DFT results

compound  space group  case  measured  method  remark  result
Ge2N2O  Cmc21  -1.5% uniaxial strain along [100]  unstrained Ge2N2O (Cmc21): volume = 13.68 Å³/atom (diffraction)  r²SCAN  -  mean atomic volume 14 Å³/atom
Y3Mg4Al2  C2/m  -  -  r²SCAN  -  formation energy per atom -0.2 eV per atom
K3SF  Pm-3m  -  -  r²SCAN  -  formation energy per atom -1.9 eV per atom
lanthanum bismuth aluminum oxide (LaBiAl2O6)  P4/mmm  -  -  r²SCAN  -  mean atomic volume 11 Å³/atom
Hf-Ru-Au compound Hf8Ru3Au  P4/mmm  -  -  r²SCAN  -  mean atomic volume 19 Å³/atom
Nb6FeBi2  P-62m  -  -  PET-OMat-S (machine-learned potential)  -  formation energy per atom 0.2 eV per atom
Li2SiF6 (lithium silicofluoride)  P321  at the lattice parameters of Li2GeF6  -  HSE  doubtful  direction-averaged hole mass mh (harmonic mean) 4.919 m_e
Mo2Zr2CN3  Imm2  +1% [010] uniaxial strain, lateral dimensions fixed  -  PBEsol+DMFT  -  calculated bandgap 0.0 eV
C6H6N4O2  P-1  at 2 GPa  C6H6N4O2 (P-1): a = 5.025, b = 7.098, c = 10.12 Å (single crystal, 153 K, single-crystal diffraction, on the paper's own axes)  HSE06+D3  -  a 4.909 Å; length of lattice vector b 6.882 Å; lattice parameter c 9.681 Å; volumetric mass density 1.816 g/cm3; average nearest-neighbour interatomic distance 1.150 Å; minimum first-shell distance around N 1.011 Å
Cr2N (chromium heminitride)  I41/amd  -  Cr2N (P-31m): formation enthalpy = -30.5 kcal/mol (298 K)  DFT-LDA  doubtful: it includes the strain energy of another functional's geometry  formation energy per atom -0.6 eV per atom
Rb4K8SbAsBi2  Imm2  under 2 GPa pressure  -  GGA-PBEsol  -  mean atomic volume 39 Å³/atom
Co-Pt-Ir compound Co8PtIr  P3m1  -  -  SevenNet-0 (machine-learned potential)  -  lowest optical-branch frequency at the BZ center (negative for an imaginary mode) 30.32 cm-1
PbGe8Si3  P3m1  -  -  GFN1-xTB (tight binding)  -  mean atomic volume 25 Å³/atom
bcc Ar  Im-3m  at 2 GPa  Ar (fcc, Fm-3m) at ambient pressure: band gap = 14.2 eV  mTASK  -  calculated minimum direct energy gap 15.08 eV
Cu2ZnSnS4  I-4  -  -  r²SCANh  -  calculated bandgap 1.3 eV
CuNpPO  P4/nmm  -  -  HSE  -  average DOS within approximately ±0.2 eV of the Fermi level 0.092 states/eV per atom; spin polarisation of the electronic states near the Fermi level 74.22 %; largest local magnetic moment (spin contribution) 2.668 Bohr magnetons
Dy3Li3Si2Ge  P-62m  -  -  MACE-MPA-0 (machine-learned potential)  -  formation energy per atom -0.6 eV per atom
anatase (titanium(IV) oxide)  -  -  volume = 11.35 Å³/atom (298 K, diffraction)  WC  -  mean atomic volume 11 Å³/atom
In3Al2As2Sb3  R3m  -  -  PET-OMAD-S (machine-learned potential)  -  mean atomic volume 30 Å³/atom
La4GeSi3  Pmm2  -  -  HISS  -  calculated bandgap 0.0 eV
Cr-Mo-Ru compound CrMoRu6  P-6m2  ε_[11-20] = +1%, uniaxial  -  r²SCAN  -  lattice parameter c 4.253 Å; volumetric mass density 11.52 g/cm3; average nearest-neighbour interatomic distance 2.632 Å; minimum first-shell distance around Mo 2.645 Å; longest Mo–X distance (X = first-shell neighbor) 2.735 Å; mean strain normal to the load axis -0.257 %
Pt2Ni3TiAl6  Amm2  +2.25% uniaxial strain along [100]  -  r²SCAN  -  a 2.909 Å; length of lattice vector b 6.497 Å; lattice parameter c 17.12 Å; volumetric mass density 7.962 g/cm3; average nearest-neighbour interatomic distance 2.530 Å; minimum first-shell distance around Pt 2.591 Å
SrBaH2Br4  Pm  -  -  r²SCAN  -  mean atomic volume 28 Å³/atom
CaBe2Ge2-type Ir2YSi2  -  -  volume = 16.12 Å³/atom (293 K, diffraction)  r²SCAN  -  mean atomic volume 17 Å³/atom